DFT results

Ir2PbB2 (space group Fddd) by PBE => volume 15.4 Å³ per atom
orthorhombic NbON (space group Pmmn) by PBE => volume 14.1 Å³ per atom [measured: NbON (P21/c): volume = 10.65 Å³/atom (diffraction)]